First-principles data

Au4In2Sb [R-3m] by HSE06 (remark: doubtful: it includes the strain energy of another functional's geometry) → formation energy -0.03 eV/atom
SnAuScS2Se [#63], substitutional Cl impurity at the Se site, substitution level 1/6 by MS-PBEl (remark: doubtful: it includes the strain energy of another functional's geometry) → substitution energy -0.30 eV
(100)-oriented Zr6C2N surface [#136], 10.8-Å-thick slab by HSE06 (remark: doubtful: it includes the strain energy of another functional's geometry) → surface energy 2.48 J/m2
ordered PbHgSe1.75S0.25 [#156] by r2SCAN → hole mass (harmonic mean over directions) 0.721 m_e, energy of mixing from PbHgS2 and PbHgSe2 in the P3m1 structure 5.618 meV/atom
Al6Au2Ba2Si3 [#107] by r2SCAN → lattice constant a 4.431 Å, lattice constant c 27.41 Å
AgPt5Ca6 [#65] by r2SCAN → formation energy -0.85 eV/atom
Cu3BaO4 [#65] by r2SCAN+D4 → net magnetic moment 0.12 μB/atom
ordered Hg0.5Zn0.5S0.75Se0.25 [#8] by PBEsol → mean electron effective mass 0.06 m_e
CaSnF6 [Fm-3m], (001) surface, 4.2 Å film by HSE12s → ionization energy 11.16 eV
Ti3Mo2Pt [P4/mmm], (110) surface, 4.4 Å film by r2SCAN+SOC → computed band gap 0.00 eV
Ir2MgO6 [#136], neutral Ir monovacancy, 36-atom supercell by MS0 → density of states within about 0.4 eV of the Fermi level 0.463 states/eV per atom
KCrS2 [R3m], neutral S vacancy (site 2 of 2), 28-atom cell by r2SCAN+rVV10 → net spin moment of the cell 23 μB, largest spin moment on one atom 3.287 μB
Hf3ScTe8 [#12], two-dimensional structure, thickness 1 layer by LDA → computed band gap 0.00 eV
Ra2TeF2 [#139] by PBEsol → computed smallest direct gap 2.475 eV
hexagonal Gd2O3 [P-3m1] by M06-2X → computed widest gap near the Fermi level 7.527 eV, computed gap between filled and empty levels 7.527 eV, largest spin moment on one atom 6.859 μB; vs experimental value: Gd2O3 (Ia-3): band gap = 5.4 eV (at an unstated temperature)
(001)-oriented BiSn2Au6 surface [#15], 14.0-Å-thick slab by r2SCAN → mean distance to the nearest neighbour 2.772 Å, distance between the film's outermost nuclei 12.38 Å, shortest distance between two atoms 2.718 Å
Zr3S [Cmcm], (010) surface, 10.0 Å film by r2SCAN → mean distance to the nearest neighbour 2.710 Å, distance between the film's outermost nuclei 8.646 Å, shortest distance between two atoms 2.650 Å
(11-20)-oriented Sn2SrAs2 surface [#166], 6.3-Å-thick slab by r2SCAN+SOC (remark: doubtful: it includes the strain energy of another functional's geometry) → surface energy 0.54 J/m2
Hf3ZrMn4Rh4Ge4 [P-43m] by r2SCAN → hole mass (harmonic mean over directions) 0.266 m_e, energy of mixing from ZrMnRhGe and HfMnRhGe in the F-43m structure -0.248 meV/atom
Ti2B3 [#15], substitutional Al impurity at the B site (site 3 of 3), substitution level 1/30 by PET-OMat-S (machine-learned potential) → substitution energy 3.24 eV
Ag2Te2S [#2] by r2SCAN → density of states within about 0.4 eV of the Fermi level 0.385 states/eV per atom
ScYN2 [#12], neutral N monovacancy (next to 1 Sc and 5 Y), 32-atom supercell by r2SCAN → mean outward shift of the defect site's first shell of neighbours 0.073 Å, largest shift of a host atom 0.106 Å
(110)-oriented IrCr5 surface [#123], 8.0-Å-thick slab by SevenNet-l3i5 (machine-learned potential) → surface energy 3.28 J/m2
TaNbC2 [P-6m2] by vdW-DF-cx (remark: doubtful) → density of states within about 0.4 eV of the Fermi level 0.393 states/eV per atom